| crystal | symmetry | system | theory | remark | ω_max(Γ) [cm^-1] | measured |
|---|---|---|---|---|---|---|
| GeSiO4 | P21/c | - | r2SCAN meta-GGA | without LO-TO splitting | 905 | - |
| GaAl5NAs5 | P3m1 | - | SevenNet-l3i5 (machine-learned potential) | without LO-TO splitting | 629 | - |
| CaS2O6 | R3 | - | rVV10 | without LO-TO splitting | 1141 | - |
| WRu2Cu | Pmmm | - | HSE06 hybrid DFT | without LO-TO splitting | 247 | - |
| γ-CuI | - | - | PET-MAD-S 1.6 (machine-learned potential) | without LO-TO splitting | 135 | highest zone-centre phonon 133 cm⁻¹ (single crystal, 80 K, Raman) |
| CrAu2Pd | P4/mmm | - | HSE06 hybrid DFT | without LO-TO splitting | 201 | - |
| Cd2ScPd2 | C2/m | - | MACE-MPA-0 (machine-learned potential) | doubtful; without LO-TO splitting | 178 | - |
| InGa2B2As5 | R3m | pressurized to 1.5 GPa | GGA-PBEsol | without LO-TO splitting | 638 | - |